Simulation summary

With GW (G₀W₀@r2SCAN), we obtain for α-BaZn2As2 in Pnma, No. 62 (start: r²SCAN) a calculated band gap of 0.9 eV. Measurements on BaZn2As2 (tetragonal ThCr2Si2-type (beta), I4/mmm) find a band gap of 0.23 eV (ceramic, four-probe dc conductivity).

Calculations on KCu2NbSe4 in Ama2 with hybrid DFT (HSE06) yield a calculated band gap of 2.2 eV.

With r2SCAN+rVV10, we obtain for LiZn2GaSe4 in I-42m a calculated band gap of 2.2 eV.

With hybrid DFT (HSE06), we obtain for ordered Hf0.875Ti0.125O2 in P1, No. 1 a calculated band gap of 4.8 eV.

Calculations on SiBr2Cl2 in P21/c, No. 14 with hybrid DFT (HSE06) yield a calculated band gap of 5.9 eV.

With hybrid DFT (HSE06), we obtain for Ba2BiInSe5 in Cmc21 a calculated band gap of 1.8 eV. In experiments on it, the optical gap is 1.4 eV (powder, 298 K, diffuse reflectance).

With DFT (r2SCAN), we obtain for ordered Mg0.5Cd0.5O in I-42d, No. 122 a calculated band gap of 1.7 eV.

Calculations on LiGe3P3 in Pmc21, No. 26 with G0W0 with spin-orbit coupling yield a calculated band gap of 1.7 eV.

With DFT (r2SCAN), we obtain for Pt2CuIn in P4/mmm, No. 123 a calculated band gap of 0.0 eV.

Calculations on CaSnF6 in R-3 with hybrid DFT (HSE06) yield a calculated band gap of 8.1 eV.

Calculations on AgAlSnTe4 in I-4 with HSE06+D3 yield a calculated band gap of 1.1 eV.

With hybrid DFT (HSE06), we obtain for YAs15O24 in Pm, No. 6 a calculated band gap of 3.4 eV.

With hybrid DFT (HSE06), we obtain for La2Ti3O9 in Pmmm, No. 47 a calculated band gap of 3.3 eV.

Calculations on NbSb2 in C2/m, No. 12 with hybrid DFT (HSE06) yield a calculated band gap of 0.0 eV.

With hybrid DFT (HSE06), we obtain for La3AlTe6 in Cmc21, No. 36 a calculated band gap of 1.8 eV.

Calculations on Cs2HgNiCl6 in I4/mmm, No. 139 with r2SCAN+rVV10 yield a calculated band gap of 0.9 eV.